Computed values

Calculations on LiBO2 (R-3m) (gap: HSE06, wavelength: 589, thickness: 500) with r2SCAN with independent particles and HSE06's gap, at long wavelengths yield a long-wave refractive index by independent particles of 1.58 and a long-wave birefringence by independent particles of 0.260.
With r2SCAN with independent particles and G0W0's gap, at long wavelengths, we obtain for GaO (Pbca) (gap: G0W0, wavelength: 589, thickness: 500) a long-wave refractive index by independent particles of 1.93 and a long-wave birefringence by independent particles of 0.111.
Calculations on Ti2ZnLa2CaO9 (P2_1/c) (gap: HSE06, wavelength: 589, thickness: 500) with r2SCAN with independent particles and HSE06's gap, at long wavelengths yield a long-wave refractive index by independent particles of 2.16 and a long-wave birefringence by independent particles of 0.012.
Calculations on Mo5Si3Te3Se7S6 (Pm) (gap: HSE06, wavelength: 589, thickness: 500) with r2SCAN+rVV10 with independent particles and HSE06's gap, at long wavelengths yield a long-wave refractive index by independent particles of 2.96 and a long-wave birefringence by independent particles of 0.637.
Calculations on Mg2CaBa2As2F4 (I4/mmm) (gap: HSE06, wavelength: 193, thickness: 500) with r2SCAN with independent particles and HSE06's gap, at long wavelengths yield a long-wave refractive index by independent particles of 2.26 and a long-wave birefringence by independent particles of 0.039.
With r2SCAN with independent particles and HSE06's gap, at long wavelengths, we obtain for Ca2InO4H3 (R3m) (gap: HSE06, wavelength: 589, thickness: 500) a long-wave refractive index by independent particles of 2.17 and a long-wave birefringence by independent particles of 0.469.
Calculations on MgWO4 (C2/m) (gap: own, wavelength: 589, thickness: 500) with r2SCAN with independent particles and r2SCANh's gap, at long wavelengths yield a long-wave refractive index by independent particles of 2.02 and a long-wave birefringence by independent particles of 0.071. In experiments on MgWO4 (P2/c), the refractive index is 2.0478 (at 633 nm, middle principal value, prism coupler).
With r2SCAN with independent particles and G0W0's gap, at long wavelengths, we obtain for BeMg19Se19S (R3m) (gap: G0W0, wavelength: 589, thickness: 500) a long-wave refractive index by independent particles of 2.30 and a long-wave birefringence by independent particles of 0.010.
With r2SCAN with independent particles and G0W0's gap, at long wavelengths, we obtain for Ni7O8 (Fm-3m) (gap: G0W0, wavelength: 589, thickness: 500) a long-wave refractive index by independent particles of 2.61 and a long-wave birefringence by independent particles of 0.002.
With r2SCAN+U with independent particles and r2SCAN+U's gap, at long wavelengths, we obtain for MoCrBiO6 (Pna2_1) (gap: own, wavelength: 589, thickness: 500) a long-wave refractive index by independent particles of 2.77 and a long-wave birefringence by independent particles of 0.236.
With r2SCAN+rVV10 with independent particles and HSE06's gap, at long wavelengths, we obtain for PtSnSe (P213) (gap: HSE06, wavelength: 589, thickness: 500) a long-wave refractive index by independent particles of 4.47 and a long-wave birefringence by independent particles of 0.000.
Calculations on AgNaF4 (I4/mcm) (gap: G0W0, wavelength: 193, thickness: 500) with r2SCAN with independent particles and G0W0's gap, at long wavelengths yield a long-wave refractive index by independent particles of 1.61 and a long-wave birefringence by independent particles of 0.129.
With r2SCAN+U with independent particles and r2SCAN+U's gap, at long wavelengths, we obtain for Rh2GaFeO6 (R3) a long-wave refractive index by independent particles of 2.97.
With r2SCAN with independent particles and HSE06's gap, at long wavelengths, we obtain for GdCr2SbO6 (Pc) (gap: HSE06, wavelength: 589, thickness: 500) a long-wave refractive index by independent particles of 2.33 and a long-wave birefringence by independent particles of 0.068.
With r2SCAN with independent particles and HSE06's gap, at long wavelengths, we obtain for Pr2K4TeSe2S4 (P2) (gap: HSE06, wavelength: 589, thickness: 500) a long-wave refractive index by independent particles of 2.35 and a long-wave birefringence by independent particles of 0.512.
With r2SCAN with independent particles and r2SCANh's gap, at long wavelengths, we obtain for InGa2N3 (Cc) (gap: own, wavelength: 1550, thickness: 500) a long-wave refractive index by independent particles of 2.39 and a long-wave birefringence by independent particles of 0.016.
With r2SCAN with independent particles and HSE06's gap, at long wavelengths, we obtain for TiCdO3 (Pnma) (gap: HSE06, wavelength: 589, thickness: 500) a long-wave refractive index by independent particles of 2.36 and a long-wave birefringence by independent particles of 0.016.
Calculations on MnPdO4 (Fdd2) (gap: HSE06, wavelength: 193, thickness: 500) with r2SCAN+U with independent particles and HSE06's gap, at long wavelengths yield a long-wave refractive index by independent particles of 3.15 and a long-wave birefringence by independent particles of 0.151.
With r2SCAN with independent particles and G0W0's gap, at long wavelengths, we obtain for PdMgO3 (R-3) (gap: G0W0, wavelength: 193, thickness: 500) a long-wave refractive index by independent particles of 2.53 and a long-wave birefringence by independent particles of 0.076.
With r2SCAN with independent particles and HSE06's gap, at long wavelengths, we obtain for MgAgLiGeTe4 (I-4) (gap: HSE06, wavelength: 248, thickness: 500) a long-wave refractive index by independent particles of 2.69 and a long-wave birefringence by independent particles of 0.092.
Calculations on Ca2FeOsO6 (P21/c) (gap: own, wavelength: 589, thickness: 50) with r2SCAN with independent particles and r2SCANh's gap, at long wavelengths yield a long-wave refractive index by independent particles of 2.55 and a long-wave birefringence by independent particles of 0.029.
With r2SCAN with independent particles and r2SCANh's gap, at long wavelengths, we obtain for Ti2AgLaO6 (Cmmm) (gap: own, wavelength: 589, thickness: 500) a long-wave refractive index by independent particles of 2.39 and a long-wave birefringence by independent particles of 0.021.
With r2SCAN with independent particles and HSE06's gap, at long wavelengths, we obtain for Nb2CaO6 (P-3) (gap: HSE06, wavelength: 589, thickness: 500) a long-wave refractive index by independent particles of 2.05 and a long-wave birefringence by independent particles of 0.225. In the lab, Nb2CaO6 (Pbcn) shows a refractive index of 2.07 (along a, alpha index).